BrHORb2 (P2_1/m, No. 11) / r2SCAN+rVV10 / heat of formation: -1.7 eV/atom
Si3Ti2 (Pmmn, No. 59), (110) facet / DFT (r2SCAN) / surface energy σ: 1.7 J m⁻²
YPd (Pm-3m), (110) surface / DFT (r2SCAN) / surface energy σ: 1.1 J m⁻²
CSi8Ti8 (Pm, No. 6), spin-unpolarized / DFT (r2SCAN) / mean atomic volume: 14 Å^3/atom
As3Be2PSi2 (C2, No. 5) / hybrid DFT (HSE06) / theoretical minimum vertical gap between the valence and conduction bands: 1.65 eV / theoretical band gap with SOC: 1.51 eV
B20 ruthenium monosilicide, (211) facet / DFT (r2SCAN) (remark: may be polar) / surface energy σ: 2.5 J m⁻²
Ge3Hf3V2 (P6_3/mcm, No. 193), (10-10) facet / DFT (r2SCAN) (remark: on (10−10), N next to V, H to Hf and V) / r2SCAN energy of NH3 fragments coadsorbed on neighboring sites: -2.21 eV
CdHgSSe (Cc, No. 9) / r2SCAN+rVV10 / theoretical band-gap energy: 0.4 eV
alpha-Al4C4Si / G0W0 from r2SCAN / theoretical G₀W₀ gap: 2.20 eV; vs lab value: band gap 2.5 eV (hexagonal wurtzite-type Al4C4Si, phase modulated spectroscopic ellipsometry)
Be12Fe (I4/mmm, No. 139) / DFT (r2SCAN) / magnetic moment: 0.0 μ_B/atom
Ag4EuGa (Cmmm, No. 65) / DFT (r2SCAN) (remark: the magnetic order is undecided) / magnetic moment: 0.0 μ_B/atom
CdPd12Ti3 (P4/mmm, No. 123), C interstitial / BEEF-vdW / binding energy Eb of one inserted C atom: -1.79 eV / volume change on inserting one C atom: 8.4 Å³ / total magnetic moment of the cell with one extra C atom relative to the pristine cell: 0.00 μB
Pt3Rb2S4 (Fmmm, No. 69) / hybrid DFT (HSE06) / theoretical band-gap energy: 2.5 eV
Nb15PtC8 (Cm) / DFT (r2SCAN) / heat of formation: -0.5 eV/atom
yttrium indate (YInO3) (P6_3cm, No. 185) / an optimally tuned hybrid with spin-orbit coupling / theoretical band-gap energy: 4.3 eV; vs lab value: band gap 3.8 eV (powder, diffuse reflectance edge)
C16IrNb8Ta7 (P-1, No. 2) / DFT (r2SCAN) / heat of formation: -0.5 eV/atom